Calculated properties

With r²SCAN, we obtain for CuAlTe2 (space group Cmmm) a volume of 28.9 Å³ per atom.
Calculations on WC on 2.2 nm HfO2 and 0.7 nm SiO2, oxygen plane with 3 C with our DFT code (r²SCAN) yield a threshold voltage of 0.244 V, a log10 of the gate leakage of -5.45 A/cm² and an effective work function of 4.45 eV.
With r²SCAN, we obtain for a (110) slab of Ca3IrO (space group Pm-3m) a surface energy of 0.73 J/m².
Calculations on a (101) slab of CaNiGe (space group Pnma) (spin polarization neglected) with r²SCAN yield a surface energy of 0.81 J/m².
With HSE (33% exact exchange) with PBEsol spin-orbit shift, we obtain for 10^16.5 cm⁻³ Na-doped CuBr from growth at 120 °C and anion share 1 an acceptor level of 0.238 eV.
As measured, NiBi (P63/mmc) has a band gap of 0 eV (B8_1, a metal, no gap). Calculations on NiAs-type NiBi (space group P6_3/mmc) with r²SCAN yield a theoretical band gap of 0.00 eV.
With our DFT code (PBEsol), we obtain for InP: InP with 1 Mg, 1 P and 1 Zn added, and 2 In removed, in charge state −1, structure b64e3e an energy from the start of -0.37 eV.
Calculations on stillwellite-type LaGeBO5 (space group P3_1) with HSE06 yield a theoretical band gap of 6.09 eV.
With r²SCAN+rVV10, we obtain for CsSb4O6Cl (space group P6/mmm) a density of 4.59 g/cm³ and a cohesive energy of 4.05 eV/atom.
In experiments on LiDyO2 (P21/c), the volume is 13.18 Å³/atom (diffraction). With r²SCAN, we obtain for LiDyO2 (space group Pnma) a volume of 12.4 Å³ per atom.
Calculations on Mo(100)|MnO|MgO at +1% strain with VASP (PBE+U) yield a work function of 2.82 eV, an ordering energy of -56.9 meV, a film's stress of 3.76 N/m and a work of separation of 2.64 J/m².
With r²SCAN, we obtain for BiScO4 (space group P2/c) an energy of formation of -2.14 eV per atom.
Calculations on the (210) surface of NbPtSi (space group Pnma) with r²SCAN yield a surface energy of 1.90 J/m².
With r²SCAN, we obtain for Ca3In2O6 (space group C2/m) a density of 4.80 g/cm³, an energy above competing phases of 57 meV/atom and a cohesive energy of 5.11 eV/atom.
With HSE06, with the vacuum from r²SCAN+rVV10, we obtain for a (001) slab of tetragonal BiOI (space group P4/nmm) an ionisation energy by HSE06 of 6.85 eV and an electron affinity by HSE06 at the most stable face of 4.42 eV.
With rev-vdW-DF2, we obtain for Y2GeI2 (space group R-3m) a density of 5.21 g/cm³ and an energy above competing phases of -47 meV/atom.